DFT results

monoclinic Al₃O₃(BO₃) (space group Pm, no. 6)
functional: r²SCAN
crystallographic density D_x: 2.91 g/cc
decomposition energy (negative if stable): 50 meV per atom
E_coh per atom: 6.49 eV/atom

CsGa(SeO4)2 (space group P-3), (0001) surface, against: Si
functional: r2SCAN+rVV10
depth of the valence band maximum below the vacuum level in semilocal DFT: 5.96 eV
χ (semilocal DFT): 1.93 eV

ilmenite-type magnesium metatitanate
functional: NEVPT2
E(³T_2) of Ni²⁺: 1 eV
Ni²⁺ ³A_2 → ³T_1(F) transition energy: 1.69 eV
Ni(II) ³T1(P) d–d band energy: 3.30 eV

tetragonal RbMnZnAs₂(001) slab (space group P4₂/mmc, no. 131)
functional: r²SCAN
vacuum work function: 1.68 eV

orthorhombic Rb₂PdTe₂ (space group Immm, no. 71), H interstitial
functional: the study of a defect (r2SCAN+rVV10, against HSE06's band edges)
E_f(defect) at E_F = (E_V + E_C)/2 for the most favorable chemical potentials: 1.74 eV

tetragonal CaSnF₆ (space group P4₂/m, no. 84)
functional: rev-vdW-DF2
heat of formation: -3.14 eV/atom

orthorhombic ordered Cs₀.₅Na₀.₅Se (space group Pmc2₁, no. 26)
functional: HSE
calculated direct band gap: 2.13 eV
calculated band-gap energy (incl. SOC): 1.97 eV

trigonal MnFe₃SiTe₂Cl₂ (space group P3m1, no. 156)
functional: r²SCAN
remark: the magnetic order is undecided
largest site-resolved magnetic moment: 4.52 Bohr magnetons
magnetisation μ_0M: 0.11 T
modulus of the electron spin polarization P(E_F): 55 %
energy by which FM order is favored over the best competing order: -0.1 meV per magnetic atom

Heusler YAu₂In
functional: r²SCAN
V/N: 21.0 Å³/atom
experiment: volume 20.47 Å³/atom (diffraction)

orthorhombic LaSmO₂I₂ (space group Pmma, no. 51)
functional: r²SCAN
V/N: 26.8 Å³/atom

6H-boron nitride, substitutional C on the N site
functional: the study of a defect (r2SCAN+rVV10, against HSE06's band edges, with one trapped carrier's self-interaction removed)
E_f(defect) at E_F = (E_V + E_C)/2 for the most favorable chemical potentials: 0.25 eV

monoclinic copper chromate (space group P2₁/m, no. 11), double counting: following, kelvin: 600
functional: r2SCAN+DMFT at 600 K, paramagnetic
largest long-time local moment (z component, paramagnetic DMFT): 0.77 Bohr magnetons
largest DMFT instantaneous on-site magnetic moment (z component): 0.92 Bohr magnetons

tetragonal DyFeSi (space group P4/nmm, no. 129), compare: mixture
functional: DFT-LDA
remark: 4f moments left out
largest magnetic moment on any atom from DFT-LDA: 0.00 Bohr magnetons

hexagonal Sc₃Hf₂B₄N₃ (space group P6₃mc, no. 186)
functional: r²SCAN
bulk modulus: 230 GPa

triclinic PbCu₁₆Zn₇Ge₇SiS₃₂ (space group P1, no. 1)
functional: r2SCANh
heat of formation: -0.57 eV/atom

orthorhombic LaYCdSe₄(110) slab (space group Imma, no. 74)
functional: r2SCAN+rVV10
specific surface energy: 0.57 J m-2

trigonal KZr₂O₂N(0001) slab (space group P3̄m1, no. 164)
functional: GGA-PBEsol
vacuum work function: 2.57 eV

orthorhombic Ni₃B₄ (space group Immm, no. 71)
functional: GGA-PBEsol
calculated electronic band gap: 0.00 eV

triclinic Bi₁₂AuTa₃O₂₈ (space group P1, no. 1)
functional: HSE
magnetic moment: 0.00 μB per atom

monoclinic YSnF₇ (space group P2₁, no. 4)
functional: r2SCAN+rVV10
remark: or more
maximum eigenvalue of the hole effective-mass tensor: 50 m_0

orthorhombic SrSn₂O₃(001) slab (space group Ibca, no. 73)
functional: r²SCAN
specific surface energy: 0.06 J m-2

tetragonal RbLi₂Au₄ (space group P4/mmm, no. 123)
functional: r²SCAN
V/N: 21.2 Å³/atom

CoNiGa2Ge (space group P3m1)
functional: GGA-PBEsol
crystallographic density D_x: 8.15 g/cc
decomposition energy (negative if stable): 12 meV per atom
total DOS at the Fermi energy: 0.31 per eV per atom

triclinic ZnGa₂TeSe₃ (space group P1, no. 1)
functional: derived from HSE06, and from the study of doping limits (r2SCAN+rVV10, against HSE06's band edges)
Fermi energy range ΔE_F between the two doping limits: 0.99 eV